Simulation summary

| Compound | Space group | System | Method | Result | observed |
|---|---|---|---|---|---|
| trigonal GaInNAs | P3m1, No. 156 | - | r2SCAN | lattice constant a 3.687 Å; lattice constant c 6.473 Å; density 5.959 g/cm³; mean distance to the nearest neighbour 2.244 Å | - |
| tetragonal AlBN2 | P-4m2, No. 115 | -1% biaxial strain in the (110) plane | PBEsol | lattice constant a 2.795 Å; lattice constant c 4.087 Å; density 3.423 g/cm³; mean distance to the nearest neighbour 1.687 Å; shortest distance from Al to its first shell of neighbours 1.835 Å; longest distance from Al to its first shell of neighbours 1.835 Å | - |
| hcp rhenium | P6_3/mmc, No. 194 | -2.4% biaxial strain in the (0001) plane | PBEsol | lattice constant a 2.685 Å; lattice constant c 4.512 Å; density 21.96 g/cm³; mean distance to the nearest neighbour 2.685 Å; shortest distance from Re to its first shell of neighbours 2.685 Å; longest distance from Re to its first shell of neighbours 2.737 Å | unstrained Re (hcp, P63/mmc): a = 2.761 Å (300 K); unstrained Re (hexagonal, P63/mmc): density 21 g/cm³ (293.15 K) |
| rock-salt titanium nitride | - | at 4.5 GPa | PBEsol | lattice constant a 4.184 Å; density 5.612 g/cm³; mean distance to the nearest neighbour 2.092 Å; shortest distance from Ti to its first shell of neighbours 2.092 Å; longest distance from Ti to its first shell of neighbours 2.092 Å; change in volume -1.443 % | TiN (Fm-3m) at ambient pressure: a = 4.239 Å (293 K); TiN (cubic, Fm-3m) at ambient pressure: density 5.4 g/cm³ (293 K) |
| full-Heusler SnPd2Lu | - | - | PBEsol | lattice constant a 6.622 Å; density 11.58 g/cm³; mean distance to the nearest neighbour 2.868 Å | a = 6.64 Å (polycrystal, powder X-ray diffraction) |
| cubic barium fluoride | - | at 10 GPa | PBEsol | lattice constant a 5.919 Å; density 5.616 g/cm³; mean distance to the nearest neighbour 2.563 Å; shortest distance from Ba to its first shell of neighbours 2.563 Å; longest distance from Ba to its first shell of neighbours 2.563 Å; change in volume -11.44 % | BaF2 (CaF2 type (C1), Fm-3m) at ambient pressure: a = 6.18 Å; BaF2 (fluorite, Fm-3m) at ambient pressure: density 4.886 g/cm³ (298 K, X-ray density) |
| trigonal Mg2SrSb2 | P-3m1, No. 164 | - | PBEsol | lattice constant a 4.702 Å; lattice constant c 7.758 Å; density 4.246 g/cm³; mean distance to the nearest neighbour 2.962 Å; shortest distance from Sr to its first shell of neighbours 3.354 Å; longest distance from Sr to its first shell of neighbours 3.354 Å | a = 4.701, c = 7.822 Å (polycrystal, powder X-ray diffraction), density 4.2 g/cm³ (Al2CaSi2 type, X-ray density) |
| hexagonal titanium monosulfide | P-6m2, No. 187 | - | r2SCAN | lattice constant a 3.266 Å; lattice constant c 3.212 Å; density 4.474 g/cm³; mean distance to the nearest neighbour 2.477 Å | a = 3.287, c = 3.21 Å (powder); TiS (P63/mmc): density 4.57 g/cm³ (x-ray) |
| tetragonal PdLi2H2 | I4/mmm, No. 139 | - | PBEsol | lattice constant a 3.058 Å; lattice constant c 10.23 Å; density 4.245 g/cm³; mean distance to the nearest neighbour 1.782 Å | - |
| AlB2-type molybdenum diboride | - | at 15 GPa | PBEsol | lattice constant a 2.983 Å; lattice constant c 3.222 Å; density 7.864 g/cm³; mean distance to the nearest neighbour 1.934 Å; shortest distance from Mo to its first shell of neighbours 2.358 Å; longest distance from Mo to its first shell of neighbours 2.358 Å | MoB2 (P6/mmm) at ambient pressure: a = 3.005, c = 3.173 Å (diffraction); MoB2 (AlB2 type, P6/mmm) at ambient pressure: density 7.78 g/cm³ (X-ray density) |
| ferroelectric lithium niobate | R3c, No. 161 | at 4 GPa | PBEsol | lattice constant a 5.073 Å; lattice constant c 13.70 Å; density 4.825 g/cm³; mean distance to the nearest neighbour 1.905 Å; shortest distance from Li to its first shell of neighbours 2.004 Å; longest distance from Li to its first shell of neighbours 2.209 Å | LiNbO3 (ferroelectric rhombohedral, R3c) at ambient pressure: a = 5.149, c = 13.862 Å (hexagonal setting, X-ray powder diffraction); LiNbO3 (trigonal, R3c) at ambient pressure: density 4.64 g/cm³ (X-ray density) |
| tetragonal beryllium sulfate | I-4, No. 82 | +2.4% biaxial strain in the (001) plane | PBEsol | lattice constant a 4.636 Å; lattice constant c 6.840 Å; density 2.373 g/cm³; mean distance to the nearest neighbour 1.506 Å; shortest distance from O to its first shell of neighbours 1.482 Å; longest distance from O to its first shell of neighbours 1.626 Å | unstrained BeSO4 (I-4): density 2.54 g/cm³ (298 K, X-ray density, ambient temperature, crystallographic); unstrained BeSO4 (tetragonal, I-4): a = 4.493, c = 6.894 Å |
| wurtzite indium nitride | - | -0.8% biaxial strain in the (0001) plane | PBEsol | lattice constant a 3.512 Å; lattice constant c 5.757 Å; density 6.956 g/cm³; mean distance to the nearest neighbour 2.151 Å; shortest distance from In to its first shell of neighbours 2.151 Å; longest distance from In to its first shell of neighbours 2.163 Å | unstrained InN (P63mc): density 6.81 g/cm³ (298 K); unstrained InN (hexagonal, P63mc): a = 3.533, c = 5.693 Å |
| β′-ZnCu | - | -2% biaxial strain in the (111) plane | PBEsol | lattice constant a 2.882 Å; density 8.951 g/cm³; mean distance to the nearest neighbour 2.478 Å; shortest distance from Cu to its first shell of neighbours 2.478 Å; longest distance from Cu to its first shell of neighbours 2.550 Å; strain normal to the (111) plane 1.220 % | unstrained ZnCu (zhanghengite, Pm-3m): density 8.32 g/cm³ (calculated from X-ray cell); unstrained ZnCu (β, CsCl type, Pm-3m): a = 2.954 Å |
| cubic silver(I) oxide | Pn-3m, No. 224 | at 12 GPa | r2SCAN | lattice constant a 4.585 Å; density 7.986 g/cm³; mean distance to the nearest neighbour 1.985 Å; shortest distance from Ag to its first shell of neighbours 1.985 Å; longest distance from Ag to its first shell of neighbours 1.985 Å; change in volume -10.30 % | Ag2O (Pn-3m) at ambient pressure: a = 4.745 Å (15 K, X-ray powder diffraction), density 7.14 g/cm³ (298 K) |
| tetragonal GaBAs2 | P-4m2, No. 115 | +2.4% biaxial strain in the (001) plane | r2SCAN | lattice constant a 3.749 Å; lattice constant c 5.280 Å; density 5.154 g/cm³; mean distance to the nearest neighbour 2.245 Å; shortest distance from Ga to its first shell of neighbours 2.404 Å; longest distance from Ga to its first shell of neighbours 2.404 Å | - |